PET-OMat-S (machine-learned potential) run on Hf5TaC4Si2 [P-3m1] (remark: without LO-TO splitting) finished: top zone-centre optical mode = 645 1/cm
DFT (r2SCAN) run on ordered Sn0.125Si0.875 [Amm2], (001) biaxial strain, ε = -2% (remark: without LO-TO splitting) finished: top zone-centre optical mode = 510 1/cm
DFT-PBEsol run on HfGe [F-43m] (remark: without LO-TO splitting) finished: top zone-centre optical mode = 206 1/cm
PET-OMat-S (machine-learned potential) run on trigonal tellurium, (0001) biaxial strain, ε = +2% (remark: without LO-TO splitting) finished: top zone-centre optical mode = 134 1/cm [experimental value: unstrained Te (crystalline tellurium (helical chains), P3121): highest zone-centre phonon 144 cm⁻¹ (Raman spectroscopy)]